With revPBE+D3, we obtain for FeMo2O8Rb in P-3m1, no. 164 (remark: D3 may have made this false) a volume of 18.2 Å³/atom. Measurements on ClLi (Fm-3m) find a refractive index of 1.662 (NaCl type, at 589 nm, 291 K). Calculations on rocksalt ClLi (at the r2SCAN geometry) with r²SCAN with independent particles and r²SCAN's gap, at 589 nm yield a refractive index of 1.76 and a birefringence of 0.000. When CaAl2Si2O7(OH)2·H2O (Cmcm) is measured, the volume is 8.90 Å³/atom (diffraction). With RPBE, we obtain for lawsonite (CaAl2Si2O7(OH)2·H2O) in Cmcm, no. 63 a volume of 9.5 Å³/atom. Calculations on cubic BH4Rb in F-43m, no. 216 with vdW-DF2 yield an isotropic shear modulus of 8.07 GPa, an isotropic Young's modulus of 20.5 GPa, an isotropic Poisson's ratio of 0.270, an elastic constant C11 of 36.0 GPa, an elastic constant C12 of 4.3 GPa and an elastic constant C13 of 4.3 GPa.